DFT results

With SevenNet-l3i5 (machine-learned potential), we obtain for NiPtCo (P3m1, No. 156) (+1.5% uniaxial strain along [11-20]) a V/N of 13 Å³/atom.
With DFT-r2SCAN, we obtain for Au (Im$\bar{3}$m, No. 229) a V/N of 18 Å³/atom. As measured, Au (Fm-3m) has a volume of 16.96 Å³/atom (diffraction).
Calculations on CoNi3B2 (Fmm2) (+1.5% uniaxial strain along [001]) with PET-OMat-S (machine-learned potential) yield a V/N of 9 Å³/atom.
With GFN1-xTB (tight binding), we obtain for In$_{3}$PAs$_{2}$ (P3m1, No. 156) a V/N of 28 Å³/atom.
Calculations on orthorhombic tridymite (SiO2) (C2221) with DFT (LDA) yield a V/N of 13 Å³/atom. In the lab, SiO2 (C2221) shows a volume of 15.08 Å³/atom (diffraction).
With PET-OMat-S (machine-learned potential), we obtain for ordered YSc$_{0.5}$In$_{0.5}$N$_{2}$ (R3m, No. 160) (-0.5% biaxial strain in the (11-20) plane) a V/N of 13 Å³/atom.
Calculations on SnSi$_{5}$C$_{6}$ (P3m1, No. 156) (-2% uniaxial strain along [1-100]) with GFN1-xTB (tight binding) yield a V/N of 11 Å³/atom.
Calculations on Pt2SSeTe2 (P3m1) with rev-vdW-DF2 yield a V/N of 22 Å³/atom.
Calculations on Mn$_{2}$Bi$_{2}$SrO$_{8}$ (R$\bar{3}$, No. 148) with PBE+U yield a V/N of 18 Å³/atom.
Calculations on GaBNAs (P$\bar{6}$m2, No. 187) with PBE+D3(BJ) yield a V/N of 16 Å³/atom.
With PET-MAD-S 1.6 (machine-learned potential), we obtain for MgCdSnGeO6 (R3) (-1% uniaxial strain along [1-100]) a V/N of 11 Å³/atom.
With DFT-PBEsol, we obtain for ZnSiN2 (P3m1) a V/N of 10 Å³/atom.
With DFT (LDA), we obtain for HfCaH$_{6}$ (C2/m, No. 12) a V/N of 7 Å³/atom.
Calculations on Al$_{3}$Zr$_{3}$C$_{5}$ (P6$_{3}$/mmc, No. 194) with PET-OMat-S (machine-learned potential) yield a V/N of 12 Å³/atom.
Calculations on bcc Mo with DFT-PBEsol yield a V/N of 15 Å³/atom. Experimentally, Mo (Im-3m) has a volume of 15.57 Å³/atom (diffraction).
Calculations on ordered MoS$_{1.5}$Te$_{0.5}$ (P3m1, No. 156) with vdW-DF-C09 yield a V/N of 19 Å³/atom.
With MACE-MPA-0 (machine-learned potential), we obtain for Ge$_{2}$PbC$_{3}$ (P3m1, No. 156) (-2.25% uniaxial strain along [0001]) (remark: doubtful: it relaxed to a cell whose proportions differ from the given one's by over 8%) a V/N of 15 Å³/atom.
Calculations on TiGe$_{2}$O$_{6}$ (C2, No. 5) with PET-MAD-S 1.6 (machine-learned potential) yield a V/N of 15 Å³/atom.
With PET-OMat-S (machine-learned potential), we obtain for ordered Sn$_{0.3125}$Ge$_{0.3125}$Si$_{0.375}$ (Cm, No. 8) (+2.25% biaxial strain in the (001) plane) a V/N of 27 Å³/atom.
Calculations on TaTiC (Imma, No. 74) (+1.5% biaxial strain in the (001) plane) with PET-OMAD-S (machine-learned potential) yield a V/N of 13 Å³/atom.
With DFT-r2SCAN, we obtain for ordered Sn$_{0.5}$Ge$_{0.25}$Si$_{0.25}$ (Pmm2, No. 25) (+0.75% biaxial strain in the (100) plane) a V/N of 28 Å³/atom.
Calculations on HfSSe (P2/m) (+1.5% biaxial strain in the (100) plane) with PBE+D3(BJ) yield a V/N of 23 Å³/atom.
Calculations on delta-TaN (Fm$\bar{3}$m, No. 225) with DFT-PBE yield a V/N of 11 Å³/atom. Experimentally, TaN (P6/mmm) has a volume of 11.28 Å³/atom (diffraction).
Calculations on Fe$_{2}$TiC (Fm$\bar{3}$m, No. 225) with DFT-PBEsol yield a V/N of 9 Å³/atom.